When a Ge(Ga) center in rhombohedral CuGaS2 (space group R-3m) (site fraction 1/7) is calculated with r2SCAN, the cell parameter a is 3.534 Å, the lattice parameter c is 17.39 Å, the mean dopant–neighbour distance over the 6 closest atoms is 2.551 Å and the volume change per atom is 0.468 %.
When an As(S) center (site 4 of 5) in triclinic Ba4Se3S5 (space group P1) (site fraction 1/15) is calculated with r2SCAN, the cell parameter a is 4.843 Å, the unit-cell parameter b is 9.283 Å, the lattice parameter c is 9.608 Å, the mean dopant–nearest-neighbour distance is 2.368 Å and the volume change per atom is 0.565 %.
We ran PBEsol on monoclinic Nb4P4SeS3 (space group C2) and found that its NbPSe–NbPS mixing energy (Immm endmembers as reference) is 7.781 meV atom⁻¹.
When BaCaZr2O6 (space group I-42m) is calculated with SevenNet-l3i5+D3(BJ) (machine-learned potential), the BaZrO3–CaZrO3 mixing energy (I4/mcm endmembers as reference) is 7.551 meV atom⁻¹.
We ran r2SCAN on a neutral P-on-Al antisite (site 2 of 3) in Ga2Al3P4As (space group Cm) (30-atom cell, from the pure elements) (remark: doubtful: it includes the strain energy of another functional's geometry) and found that its defect formation enthalpy ΔH_f is 3.50 eV.
We ran PBEsol on chalcopyrite ZnSnP2 (space group I-42d) and found that its mean atomic volume is 22.3 A^3/atom.
When Sn4TeSSe6 (space group Cm) is calculated with PBE+D3(BJ), the mean atomic volume is 25.8 A^3/atom.
We ran PW91 on the (001) surface of FeAsS (space group P21/c) (10.5 Å film) (remark: doubtful: it includes the strain energy of another functional's geometry) and found that its specific surface energy is 1.32 J m-2.
We ran LDA on a H(i)^0 center in monoclinic Mo4S5Se3 (space group Pm) (24-atom host supercell, chemical potentials taken from the elemental phases) (remark: doubtful: it includes the strain energy of another functional's geometry) and found that its defect formation enthalpy ΔH_f is 0.90 eV.
When a two-dimensional crystal of trigonal Ga2TeSe (space group P3m1) (N = 2 layers) is calculated with HSE06@PBE, the theoretical bandgap energy is 1.63 eV. Experiment gives GaTe0.5Se0.5 (alloy, monoclinic, C2/m) a band gap of 1.8 eV (nanostructure, photoluminescence).
We ran r2SCAN on a two-dimensional crystal of Ta3CrSe8 and found that its total magnetic moment per atom is 0.14 Bohr magnetons per atom.
We ran PBE on a (100)-oriented film of GaAl2As3 (slab thickness ca. 10 Å, Miller indices {110} in the underlying cubic lattice, P substitution at the outermost As positions) and found that its E_vac − E_CBM is 4.46 eV.